Computed values

hybrid DFT (HSE06) gives Th2P2Te (P-3m1) a calculated direct gap E_g^dir of 1.36 eV.
Experiment gives RuP4 (r, CdP4 type, P21/c) a band gap of 0.38 eV (powder, 300 to 500 K, thermal gap, twice the resistivity activation energy, resistivity vs temperature). hybrid DFT (HSE06) gives RuP4 (C2/c) a calculated direct gap E_g^dir of 1.67 eV.
hybrid DFT (HSE06) predicts that RbZn4SbAs2 (P4/nmm) has a calculated direct gap E_g^dir of 0.18 eV.
Measurements on LaYS3 (P21/m) find a band gap of 2.0 eV (at an unstated temperature). hybrid DFT (HSE06) predicts that lanthanum yttrium sulfide (Cmcm) has a calculated direct gap E_g^dir of 2.06 eV.
In the lab, BaSrZnWO6 (Fm-3m) shows a band gap of 3.5 eV (powder, 295 K, diffuse reflectance). hybrid DFT (HSE06) predicts that BaSrZnWO6 (F-43m) has a calculated direct gap E_g^dir of 4.58 eV.
DFT (PBE) predicts that SiB2O5 (Fdd2) (nonmagnetic calculation) has a calculated direct gap E_g^dir of 6.02 eV.
DFT (r2SCAN) gives LiBiO2 (Ibam) a calculated direct gap E_g^dir of 1.84 eV.
hybrid DFT (HSE06) gives Sr2(BN2)(N3) (R-3m) a calculated direct gap E_g^dir of 3.67 eV.
hybrid DFT (HSE06) gives LiCaSb (Pnma) a calculated direct gap E_g^dir of 1.17 eV.
hybrid DFT (HSE06) gives KAg2SbS4 (I-42m) a calculated direct gap E_g^dir of 2.27 eV.
DFT (r2SCAN) gives lithium disilicate (Aea2) a calculated direct gap E_g^dir of 6.28 eV.
Experimentally, SiO2 (P42/mnm) has an optical gap of 8.75 eV (single crystal, 290 K, optical absorption threshold). DFT (PBE) predicts that silica (Immm) has a calculated direct gap E_g^dir of 5.21 eV.